Simulation summary

We ran r2SCAN meta-GGA on an arsenic substitutional on selenium (site 4 of 5) in Cd8 Se7 Te1 (space group Pm, #6) (1 in 14) and found that its calculated largest energy gap near the Fermi level is 0.735 eV and its calculated gap between the highest occupied and lowest unoccupied levels is 0.000 eV. We ran DD-RSH-CAM on a molybdenum substitutional on vanadium in Ag3 Se4 V1 (space group Pmn21, #31) (1 in 4) (remark: doubtful) and found that its calculated largest energy gap near the Fermi level is 0.602 eV. When Mg1 O6 S1 Sr2 (space group Fm-3m, #225) is calculated with PBEsol+D3(BJ), the calculated largest energy gap near the Fermi level is 2.199 eV and the calculated gap between the highest occupied and lowest unoccupied levels is 2.199 eV. We ran HSE06 hybrid DFT on a cadmium substitutional on scandium in C3 Sc4 (space group I-43d, #220) (1 in 16) and found that its calculated largest energy gap near the Fermi level is 1.026 eV and its calculated gap between the highest occupied and lowest unoccupied levels is 0.000 eV. We ran HISS on Cs2 H6 Si1 (space group Fm-3m, #225) and found that its calculated largest energy gap near the Fermi level is 3.926 eV and its calculated gap between the highest occupied and lowest unoccupied levels is 3.926 eV. As measured, MgGeN2 (Pna21) has a band gap of 4.28 eV (film, optical transmittance). We ran GW (G0W0@r2SCAN) on wurtzite-derived magnesium germanium nitride and found that its calculated largest energy gap near the Fermi level is 4.399 eV and its calculated gap between the highest occupied and lowest unoccupied levels is 4.399 eV. When Se2 Te1 (space group C2, #5) is calculated with r2SCANh, the calculated largest energy gap near the Fermi level is 1.228 eV and the calculated gap between the highest occupied and lowest unoccupied levels is 1.228 eV. We ran DFT (PBEsol) on a selenium substitutional on chlorine in Ag1 Cl6 Cr1 Rb2 (space group R-3, #148) (1 in 18) (remark: doubtful) and found that its calculated largest energy gap near the Fermi level is 0.387 eV.